DFT results

According to r²SCAN+rVV10, Sc(SO4)Cl [No. 129] has an average volume per atom of 15.1 Å^3/atom. At the r²SCAN+rVV10 level, BiSeI [No. 156] shows an average volume per atom of 34.6 Å^3/atom. Experiment gives BiSeI (Pnma) a volume of 32.34 Å³/atom (293 K, diffraction). According to r²SCAN, NbBC [No. 63] has an average volume per atom of 9.5 Å^3/atom. At the HSE level, Bi4SnTe4 [No. 164] shows an average volume per atom of 34.7 Å^3/atom. At the rev-vdW-DF2 level, CsAs4O6F [No. 1] shows an average volume per atom of 18.9 Å^3/atom. According to r²SCAN, NdOs4Sb12 [No. 204] has an average volume per atom of 24.1 Å^3/atom. According to r²SCAN+rVV10, LiMn2O4 [No. 74] has an average volume per atom of 9.8 Å^3/atom. Experiment gives LiMn2O4 (Fd-3m) a volume of 10.02 Å³/atom (diffraction). According to r²SCAN, CaPd2Si [No. 62] has an average volume per atom of 17.7 Å^3/atom.